crystal; space group; case; method; remark; result; measured
In₂SiGeO₇; P2₁, #4; -; PBEsol; -; "mean high-frequency relative permittivity 3.769; orientationally averaged refractive index in the long-wavelength limit 1.941"; -
ZnSe; -; -3% axial strain in the [001] direction; r2SCAN+D3(BJ)-ATM; -; "strain energy Es 3.107 meV atom⁻¹; longitudinal stress in uniaxial tension (+) or compression (−) -1.417 GPa"; -
GaNaRb₂I₄; P2/m, #10; -; PBEsol; -; θD from the mean sound velocity 127.3 K; -
AlGa₃Sb₃As; Cm, #8; -; HSE06; -; formation energy from the elements -0.30 eV atom⁻¹; -
CuBaSi; P6̄m2, #187; -; PBEsol; -; cell volume per atom 24.1 Å3/atom; -
Al₂AgRu₂Ti; Cmmm, #65; -; r2SCAN+SOC; -; density of electronic states g(E) within roughly 0.2 eV on either side of the Fermi level 0.522 states/eV per atom; -
PtMo₅; Cmmm, #65; -; PET-MAD-S 1.6 (machine-learned potential); without LO-TO splitting; maximum zone-center phonon frequency (no LO-TO splitting) 215 cm-1; -
wolframite-type InVO4; P2/c; +3% biaxial strain in the (001) plane; PBEsol; -; static relative permittivity 34.6; -
Si₃C; P3̄m1, #164; +2% axial strain in the [112̄0] direction; HSE06; -; "density of electronic states g(E) within roughly 0.2 eV on either side of the Fermi level 0.109 states/eV per atom; strain energy Es 2.826 meV atom⁻¹; longitudinal stress in uniaxial tension (+) or compression (−) 3.372 GPa"; -
Pt₃Mo; Pm3̄m, #221; -; LDA; -; "density of electronic states g(E) within roughly 0.2 eV on either side of the Fermi level 1.530 states/eV per atom; avg. Fermi velocity vF 2.967 10⁵ m/s; largest atomic spin magnetic moment 0.067 Bohr magnetons"; -
Ta₂CN; P3m1, #156; -; LDA; -; cell volume per atom 13.0 Å3/atom; -
KCaYF6; P-6; -; PBEsol; -; "harmonic average of the effective mass of holes over crystal directions 5.787 mₑ; isotropic shear modulus μ (Hill approximation) 37.60 GPa; Young's modulus (Voigt–Reuss–Hill average) 97.20 GPa; Poisson's ratio (Voigt–Reuss–Hill average) 0.292; longitudinal sound velocity vl (polycrystalline) 5.665 km/s"; -
CuNb₃N; Pm3̄m, #221; -; MACE-MPA-0 (machine-learned potential); -; bulk modulus 238 GPa; -
GaIrBe₄; F4̄3m, #216; -; r2SCAN; -; "crystal density 8.641 g cm⁻³; mean nearest-neighbour distance 2.285 Å; lattice parameter along the a axis 6.118 Å; avg. NN distance at the Ga site (16 neighbors) 2.565 Å"; -
SrBaPBr; R3m, #160; -; r2SCAN; -; cell volume per atom 34.8 Å3/atom; -
CdMgGe₂P₃As; P1, #1; +1.5% axial strain in the [010] direction; r2SCAN; -; "lattice parameter along the a axis 5.769 Å; b 5.921 Å; length of lattice vector c 6.761 Å; crystal density 4.064 g cm⁻³; mean nearest-neighbour distance 2.403 Å; shortest As–X distance (X in the first shell) 2.430 Å"; -
SnAu; P6̄m2, #187; -; PBEsol; -; "elastic constant C13 78.85 GPa; elastic constant C33 103.1 GPa; elastic constant C44 1.01 GPa; Poisson's ratio (Voigt–Reuss–Hill average) 0.483"; SnAu (hexagonal, P63/mmc): Poisson's ratio 0.3 (resonance)
NbScSe₄; C2/m, #12; -; SCAN; doubtful: it includes the strain energy of another functional's geometry; formation energy from the elements -1.06 eV atom⁻¹; -
Ti₂ScLuO₇; C2, #5; -; HSE06; doubtful: it includes the strain energy of another functional's geometry; mixing energy relative to Lu₂Ti₂O₇ and Sc₂Ti₂O₇ in the C2/m structure 2.921 meV atom⁻¹; -
In3GaN4; P-43m; -; MACE-MPA-0 (machine-learned potential); -; formation energy from the elements -0.07 eV atom⁻¹; -
BeHg3S2Se2; Fmm2; -; optPBE-vdW; -; cell volume per atom 25.2 Å3/atom; -
Ru₂SrSiP; I4mm, #107; -; HSE06; -; theoretical electronic band gap 0.00 eV; -
V₆SiAs; Pm3̄, #200; -; r2SCAN-L; -; formation energy from the elements -0.45 eV atom⁻¹; -
InSbGeTe₄; R3m, #160; -; r2SCAN+rVV10; without LO-TO splitting; maximum zone-center phonon frequency (no LO-TO splitting) 173 cm-1; -